With r²SCAN, we obtain for ZrTi3Si2Ge2 (Pm) (at 8 GPa) a longest distance from Si to its first shell of neighbours of 2.783 Å and a change in volume of -4.956 %.

Calculations on YAlN$_{2}$ (P4/mmm) with PW91 yield an energy of formation of -1.06 eV/atom.

With GGA-PBEsol, we obtain for SnSb$_{2}$Te$_{4}$ (I$\bar{4}$m2) (uniaxial strain ∥ [001]: -3%) a volume of 31.7 Å³/atom. When unstrained SnSb2Te4 (R-3m) is measured, the volume is 31.94 Å³/atom (diffraction).

With PET-MAD-S 1.6 (machine-learned potential), we obtain for Sn$_{6}$C$_{5}$Ge (R3) (remark: without LO-TO splitting) a top optical phonon of 597 cm-1.

Calculations on HfPtSe2Te2 (P2/m) (at 6 GPa) with GGA-PBE yield a density of states within about 0.2 eV of the Fermi level of 0.292 states/eV per atom.

With r²SCAN, we obtain for GaAlS$_{3}$ (Cc) (+1.5% biaxial strain in (001), no Poisson relaxation) a calculated smallest direct gap of 2.727 eV.

Calculations on BaZrSb$_{6}$ (C2/m) with GGA-PBE yield an energy of formation of -0.34 eV/atom.

Calculations on ZrNiB (Pmmn) with GGA-PBE yield an energy of formation of -0.58 eV/atom.